We ran DFT-r2SCAN on Sr₆Ag₁₆N in Im3̄m and found that its ωp is 3.33 eV, its rms Fermi velocity ⟨v_F²⟩^(1/2) is 5.51 ×10⁵ m/s and its ρ0λ product is 26.1 ×10⁻¹⁶ Ω m².
We ran DFT-r2SCAN on Zr5Pt in P4/mmm and found that its unscreened Drude ħω_p is 4.50 eV, its minimum unscreened ħω_p over polarizations is 3.35 eV, its lowest plasmon excitation energy is 15.84 eV, its negative of the ratio of the real to the imaginary part of the permittivity at 633 nm is 0.33, its solar absorptance of an opaque sample is 36 % and its luminous transmittance of a 10 nm thick film is 23 %.
We ran DFT-r2SCAN on HoCr₂Si₂ in I4/mmm and found that its V/N is 16.7 Å^3/atom. Experiment gives it a volume of 16.07 Å³/atom (diffraction).
When FeGaV₃Se₈ in R3m is calculated with DFT-r2SCAN (remark: metallic, and in good metals electrons carry most of the heat), the Pugh's ratio B/G is 1.75, the longitudinal sound velocity vL is 4.27 km/s, the transverse elastic wave velocity vt is 2.43 km/s, the average elastic wave velocity vm is 2.70 km/s, the characteristic Debye temperature Θ is 293 K and the κL,min is 0.67 W/m-K.
When C₁₈H₁₆CdN₁₄O₂ in P1̄ is calculated with r2SCAN+rVV10, the average net Bader charge per Cd atom is 1.36 e, the average net Bader charge per C atom is 0.38 e, the average net Bader charge per O atom is -1.25 e, the average net Bader charge per N atom is -0.69 e and the average net Bader charge per H atom is 0.24 e.
We ran DFT-r2SCAN on SmPO4 in P21/c and found that its per-atom electron population of the occupied Sm(5d) states is 1.1, its occupied Sm 5d band center relative to the valence band maximum is -3.30 eV, its per-atom electron population of the occupied P(3p) states is 1.0, its occupied P 3p band center relative to the valence band maximum is -4.95 eV, its per-atom electron population of the occupied O(2p) states is 5.0 and its occupied O 2p band center relative to the valence band maximum is -2.60 eV.
When La₆SbAs₂P₃ in C2/m is calculated with r2SCAN+rVV10, the theoretical band-gap energy is 0.00 eV.
When Rb2La2NpS6 in C2/m is calculated with r2SCAN+rVV10, the density-of-states mass of conduction electrons is 5.6 mₑ, the effective density of states in the conduction band at room temperature is 3.3e+20 cm^-3, the energy difference from the first conduction band to the next with the same spin is 0.01 eV, the separation between the spin-up and spin-down conduction band minima is 0.62 eV, the hole eff. mass is 6.2 mₑ and the hole DOS effective mass is 7.2 mₑ.
We ran r2SCAN+rVV10 on RhTiTe₄ in C2/m (remark: metallic, and in good metals electrons carry most of the heat) and found that its Pugh's ratio B/G is 2.05, its longitudinal sound velocity vL is 2.73 km/s, its transverse elastic wave velocity vt is 1.48 km/s, its average elastic wave velocity vm is 1.65 km/s, its characteristic Debye temperature Θ is 165 K and its κL,min is 0.35 W/m-K.
When Ba₂SrAg in Cmcm is calculated with DFT-r2SCAN, the NN Sr–Ag separation is 3.27 angstrom and the NN Ba–Ag separation is 3.49 angstrom.
We ran r2SCAN+rVV10 on Ta₃Te₂Se₄ in P6̄m2 and found that its density of electronic states at εF is 0.47 per eV per atom.
When LaNi₂Cu₁₀ in Fmmm is calculated with DFT-r2SCAN, the La 5d partial density of states at the Fermi level per eV per La atom is 0.80, the La 4f partial density of states at the Fermi level per eV per La atom is 0.090, the Ni 3d partial density of states at the Fermi level per eV per Ni atom is 0.92 and the Cu 3d partial density of states at the Fermi level per eV per Cu atom is 0.13.
We ran DFT-r2SCAN on Ag₅As in Cm and found that its abs. cross section per particle volume (small sphere in water, 400–700 nm) is 19 μm²/μm³ and its abs. cross section per particle volume (small sphere in water, 700–1350 nm) is 3.7 μm²/μm³.
When Gd3BiO7 in Cmcm is calculated with DFT-HSE06, the theoretical lowest direct bandgap is 2.98 eV and the theoretical Eg^SOC is 2.73 eV.
When the 237Np Mössbauer parameters of NaAg₂Np₃S₈ in R3m is calculated with r2SCAN+rVV10, the δ(Np) relative to NpAl₂ is -4 mm/s.
When Cu₈ZnIn₂ in Immm is calculated with DFT-r2SCAN, the imaginary part of the dielectric constant due to interband transitions at 3 eV is 7.6 and the imaginary part of the dielectric constant due to interband transitions at 5 eV is 6.0.
We ran DFT-r2SCAN on SrZn₂ in P6₃/mmc and found that its density of electronic states at εF is 0.49 per eV per atom.
When Ba8AuP5 in I-4 is calculated with r2SCAN+rVV10 shifted to the HSE06 gap, the theoretical onset energy in excess of the band gap Eg is 0.08 eV, the direct absorption edge (α = 10 μm⁻¹) is 1.72 eV, the linear absorption coefficient (direct transitions, 589 nm) is 31 per μm and the maximum theoretical PV efficiency for a 0.5-micrometer-thick absorber (direct absorption only) is 29.1 %.
When LiLuSn in P63mc is calculated with DFT-r2SCAN, the NN Li–Sn separation is 2.67 angstrom, the NN Li–Lu separation is 3.06 angstrom and the NN Lu–Sn separation is 3.11 angstrom.
We ran DFT-r2SCAN on NbVWRu in F-43m and found that its unscreened Drude ħω_p is 3.24 eV, its lowest plasmon excitation energy is 10.79 eV, its negative of the ratio of the real to the imaginary part of the permittivity at 633 nm is 0.14, its solar absorptance of an opaque sample is 32 %, its luminous transmittance of a 10 nm thick film is 13 % and its mean interband ε″ (800–2500 nm) is 86.
When SrRh₂Sn in P6₃/mmc is calculated with DFT-r2SCAN, the Sr 4d partial density of states at the Fermi level per eV per Sr atom is 0.12, the Rh 4d partial density of states at the Fermi level per eV per Rh atom is 0.36, the Sn 5s partial density of states at the Fermi level per eV per Sn atom is 0.033 and the Sn 5p partial density of states at the Fermi level per eV per Sn atom is 0.37.
We ran r2SCAN+rVV10 on C₃H₁₄Cl₅N in Cc and found that its main component Vzz of the EFG tensor at N is -1.36 ×10²¹ V/m², its ηQ(N) is 0.05, its magnitude of the N quadrupole coupling constant is 0.673 MHz and its highest-frequency N NQR line is 0.513 MHz.
When SrMgAu₂Si in I4̄m2 is calculated with DFT-r2SCAN, the Sr 4d partial density of states at the Fermi level per eV per Sr atom is 0.52, the Au 5d partial density of states at the Fermi level per eV per Au atom is 0.095 and the Si 3p partial density of states at the Fermi level per eV per Si atom is 0.68.
We ran r2SCAN+U on BaCr(PO₄)₂ in C2/m and found that its pressure coefficient of the band gap dE_g/dP is 25.0 meV/GPa, its theoretical dE_g/d ln V is -1.60 eV, its theoretical direct-gap volume deformation potential aV is -1.24 eV, its log-log slope of magnetic moment versus volume is 0.40 and its bulk modulus of elasticity is 63.9 GPa.
When Ta2Ir2GaSb in I-42d is calculated with DFT-r2SCAN, the G is 82.7 GPa, the Young's modulus (Y) is 218 GPa, the ν is 0.32, the mass per unit volume is 13.7 g/cm³, the bulk modulus of elasticity is 202 GPa and the universal elastic anisotropy index is 0.15.
When CaRu2GeSi in I4mm is calculated with DFT-r2SCAN, the average atomic basin volume of calcium from Bader analysis is 13.2 Å3, the average atomic basin volume of ruthenium from Bader analysis is 20.4 Å3, the average atomic basin volume of germanium from Bader analysis is 18.4 Å3 and the average atomic basin volume of silicon from Bader analysis is 14.6 Å3.
When CdCoPu₂O₈ in Cmmm is calculated with DFT-HSE06, the theoretical band-gap energy is 2.09 eV.
We ran DFT-r2SCAN on Rb₂MgH₄ in Pnma and found that its bulk elastic modulus is 14 GPa.
We ran r2SCAN+rVV10 on CdHCl₃ in P2₁/m and found that its theoretical lowest direct bandgap is 4.35 eV.
When NiGaGe in R-3m is calculated with DFT-r2SCAN, the G is 41.1 GPa, the Young's modulus (Y) is 111 GPa, the ν is 0.35, the mass per unit volume is 7.49 g/cm³, the bulk modulus of elasticity is 120 GPa and the universal elastic anisotropy index is 0.38.
When Ba2YCr3O7 in Pmmm is calculated with r2SCAN+U, the stiffness coefficient c44 is 79.7 GPa, the stiffness coefficient c55 is 58.3 GPa and the stiffness coefficient c66 is 106 GPa.
When beta-Ca₂SiO₄ in P2₁/c is calculated with DFT-r2SCAN, the per-atom electron population of the occupied Si(3p) states is 0.9, the occupied Si 3p band center relative to the valence band maximum is -3.72 eV, the per-atom electron population of the occupied O(2p) states is 5.3 and the occupied O 2p band center relative to the valence band maximum is -2.13 eV.